DFT results

## V5Se4 in I4/m, no. 87
PET-MAD-S 1.6 (machine-learned potential) results
V/N: 15.9 Å³/atom

## ordered Si0.5Ge0.4Sn0.1 in Imm2, no. 44, +1.2% strain applied along the [001] axis
GGA-PBEsol results
V/N: 22.5 Å³/atom

## ordered WGe0.5Si1.5 in Cm, no. 8
PET-OMAD-S (machine-learned potential) results
V/N: 13.8 Å³/atom

## IrSn2 in Fm-3m, no. 225, biaxially strained by +1.5% in the (110) plane
DFT-LDA results
V/N: 21.2 Å³/atom
lab value: unstrained IrSn2 (Fm-3m): volume = 21.22 Å³/atom (diffraction)

## Y2PtAuGa4Al8 in I4/mmm
SevenNet-l3i5 (machine-learned potential) results
V/N: 18.9 Å³/atom

## AuGaGeSe4 in I-4, no. 82
r2SCAN meta-GGA results
V/N: 25.0 Å³/atom

## W3S2Te4 in P3m1
r2SCAN+rVV10 results
V/N: 23.6 Å³/atom

## IrCo5Ag2 in Amm2, no. 38, -1% strain applied along the [001] axis
r2SCAN meta-GGA results
V/N: 13.1 Å³/atom

## ordered Sc4.5Al1.5N in P-3m1, no. 164, external pressure of 8 GPa
TM results
V/N: 17.1 Å³/atom

## CoPd7B4 in Amm2
PET-OMat-S (machine-learned potential) results
V/N: 11.6 Å³/atom

## Mn3Ge in P63/mmc, no. 194
GGA-PBEsol results
V/N: 11.5 Å³/atom

## SrTe3 in P-421m, no. 113, external pressure of 2 GPa
HSE06 hybrid DFT results
V/N: 31.3 Å³/atom

## fergusonite YNbO4 in C2/c, -2.25% biaxial strain in the (010) plane
HSE06 hybrid DFT results
V/N: 11.9 Å³/atom
lab value: unstrained YNbO4 (C2/c): volume = 12.22 Å³/atom (diffraction)

## Sc5SeS4 in Immm, -0.5% uniaxial strain along [100]
PET-OMAD-S (machine-learned potential) results
V/N: 17.5 Å³/atom

## GaNbO4 in C2/m, +0.75% uniaxial strain along [100]
GGA-PBEsol results
V/N: 12.5 Å³/atom
lab value: unstrained GaNbO4 (C2): volume = 12.59 Å³/atom (diffraction)

## Ti2PdNiSi4 in Pm, no. 6, -1.2% strain applied along the [010] axis
r2SCAN meta-GGA results
V/N: 13.6 Å³/atom

## Sc5CoGa4 in P4/mmm, no. 123, biaxially strained by -3% in the (001) plane
GGA-PBEsol results
V/N: 17.2 Å³/atom

## Y3Au2Ag3 in P-62m, no. 189
GGA-PBEsol results
V/N: 21.8 Å³/atom

## AgTl5 in I4/mcm, no. 140
GGA-PBEsol results
V/N: 27.4 Å³/atom

## cubic perovskite CsPbBr3, +0.5% strain applied along the [110] axis
SCAN results
V/N: 41.5 Å³/atom
lab value: unstrained CsPbBr3 (Pm-3m): volume = 40.45 Å³/atom (diffraction)

## InAl2 in P-3m1, no. 164
GGA-PBEsol results
V/N: 19.5 Å³/atom

## Pt16BiP in C2/m, no. 12
HSE06 hybrid DFT results
V/N: 15.7 Å³/atom

## SnCd2S2Se in I4mm, no. 107, biaxially strained by +0.75% in the (110) plane
r2SCAN meta-GGA results
V/N: 22.9 Å³/atom

## ScAuGa in P-62m
HSE12s results
V/N: 18.3 Å³/atom